Simulation summary

crystal & symmetry & case & theory & remark & result & observed \\
\hline
GeSiO₄ & #173 & - & MACE-MPA-0 (machine-learned potential) & - & formation energy from the elements -2.36 eV/atom & - \\
Mo2Se3Te & Imm2 & - & PET-MAD-S 1.6+D3(BJ) (machine-learned potential) & - & arithmetic mean of the Voigt and Reuss shear moduli 32.89 GPa; Young's modulus (Voigt–Reuss–Hill average) 77.92 GPa; Voigt-Reuss-Hill Poisson ratio ν_VRH 0.184 & - \\
CsMgI3 & P63/mmc & - & r²SCANh & - & computed smallest direct gap 4.420 eV & band gap = 4.8 eV (CsNiCl3 type, approximate value) \\
Bi3AsSeSTe4 & - & sheet & DFT-PBEsol & doubtful & EA 4.41 eV & - \\
alpha-Fe & - & - & DFT-PBE & - & net spin moment 2.17 μB per atom & saturation moment per atom = 2.2 μB (bulk) \\
Hg3Cd3SeTe5 & P3m1 & - & Stillinger-Weber (force field) & without LO-TO splitting & highest optical phonon frequency at Γ 233 1/cm & - \\
WSiC₂ & #156 & - & PW91 & doubtful: it includes the strain energy of another functional's geometry & formation energy from the elements 0.18 eV/atom & - \\
Pb3HfTi2O9 & P4mm & - & SevenNet-l3i5 (machine-learned potential) & - & formation energy from the elements -2.39 eV/atom & - \\
calcite-type ZnCO₃ & - & +1.5% biaxial strain in the (10-10) plane & mBJ & - & harmonic mean of the directional hole effective masses 1.971 m₀ & - \\
LiBiPb₂O₆ & #146 & - & DFT-PBEsol & - & atomic volume 14.0 Å³/atom & - \\
SrCaHf₂O₆ & #121 & - & DFT-r2SCAN & - & atomic volume 13.3 Å³/atom & - \\
Pb2ZrTiO6 & Amm2 & +1% uniaxial strain along [100] & DFT-PBEsol & - & longest Pb–neighbour distance in the first coordination sphere 2.990 Å; average transverse strain -0.388 % & - \\
Hf₂CB & #166 & on the lattice of Hf2CN & DFT-PBEsol & - & electronic DOS in a window of about ±0.2 eV centered on the Fermi energy 0.377 states/eV per atom; average electron speed at the Fermi level 6.308 10⁵ m/s & - \\
SiGe & P63mc & +1.5% shear strain between [11-20] and [1-100] & PBE0@PBE & - & computed bandgap 1.31 eV & Si0.5Ge0.5 (alloy, amorphous): optical gap = 1.45 eV (film, hydrogenated a-Si,Ge:H, about 50 at.% Ge, glow discharge, Tauc plot) \\
HfSnS₂Se₂ & #156 & at 4 GPa & PBE+D3(BJ) & - & wavenumber of the lowest-lying optical phonon at the Brillouin zone centre (negative if imaginary) 32.68 1/cm & - \\
Mg₂GeSiO₆ & #146 & +1% biaxial strain in the (0001) plane & rigid-ion Morse (force field) & - & atomic volume 9.7 Å³/atom & - \\
CsCu₂Br₃ & #63 & - & PET-OMAD-S (machine-learned potential) & - & atomic volume 27.9 Å³/atom & volume = 29.52 Å³/atom (diffraction) \\
KSn₂Cl₅ & #140 & at 4 GPa & DFT-PBE & - & ΔV/V0 -17.68 % & - \\
Li₂AgP & #194 & - & TPSS & - & electronic DOS in a window of about ±0.2 eV centered on the Fermi energy 0.070 states/eV per atom & - \\
GaPSe₄ & #82 & -3.6% biaxial strain in the (001) plane, other dimensions held & DFT-PBE & without LO-TO splitting & highest optical phonon frequency at Γ 410 1/cm & - \\
W₂S₃Se & #164 & - & PBE+D3(BJ) & - & formation energy from the elements -0.84 eV/atom & - \\
GaInN2 & Cm & - & DFT-PBE & - & atomic volume 13.8 Å³/atom & - \\
TiWO₅ & #38 & +4.5% uniaxial strain along [001] & DFT-PBE & doubtful & electronic DOS in a window of about ±0.2 eV centered on the Fermi energy 0.080 states/eV per atom & - \\
Bi₂RuAlO₆ & #148 & - & MACE-MPA-0 (machine-learned potential) & - & bulk elastic modulus 113 GPa & - \\